Computed values

Crystal, Space group, System, Theory, Result, experiment
In2AlAs3, "P3m1, No. 156", -, DFT-PBEsol, calculated minimum vertical band gap 0.200 eV, -
HfTiCl8, "P2, No. 3", +3% uniaxial strain along [001], optB88-vdW, atomic volume 26.0 Å³/atom, -
zirconium(IV) silicate, "Cmmm, No. 65", -, WC, calculated minimum vertical band gap 1.342 eV, -
ReO3, P6322, -1.5% biaxial strain in the (0001) plane, RPBE, atomic volume 11.8 Å³/atom, unstrained ReO3 (Pm-3m): volume = 13.02 Å³/atom (diffraction)
δ1-molybdenum mononitride, -, -, DFT-PBE, mass per unit volume 8.997 g/cc; mean nearest-neighbour (NN) spacing 2.184 Å; cell parameter a 2.869 Å; lattice parameter c 2.847 Å; avg. NN distance at the Mo site (6 neighbors) 2.184 Å, "a = 2.86, c = 2.804 Å (WC type); MoN (hexagonal): density = 9.18 g/cm³ (theoretical (full) density)"
gallium monotelluride, -, free-standing 2D crystal, HSE06@PBE, calculated energy band gap 2.12 eV, -
Li4Co3OF8, "Cm, No. 8", +2% biaxial strain in the (100) plane, SevenNet-0 (machine-learned potential), atomic volume 10.2 Å³/atom, -
Mn2SSe, "R-3m, No. 166", -, DFT-PBEsol, atomic volume 17.1 Å³/atom, -
silicon(IV) oxide, "P3_121, No. 152", +1.2% biaxial strain in the (0001) plane, rigid-ion Morse (force field), E_strain 1.032 meV atom⁻¹; mean in-plane stress σ_∥ (positive = tensile) 1.050 GPa, -
Co3Au, Pm-3m, -, DFT (r2SCAN), bulk modulus B 182 GPa, -
CaZn2Cu3, "Cmmm, No. 65", -3% uniaxial strain along [100], DFT (r2SCAN), cell parameter a 5.067 Å; unit-cell parameter b 8.916 Å; lattice parameter c 4.112 Å; mass per unit volume 6.461 g/cc; mean nearest-neighbour (NN) spacing 2.594 Å; smallest first-neighbour distance of calcium 2.927 Å, -
rhombohedral germanium(II) selenide, "R3m, No. 160", +1% biaxial strain in the (0001) plane, PW91, calculated minimum vertical band gap 0.288 eV, "unstrained GeSe (orthorhombic layered, Pnma): smallest direct gap = 1.21 eV (300 K, photoreflectance)"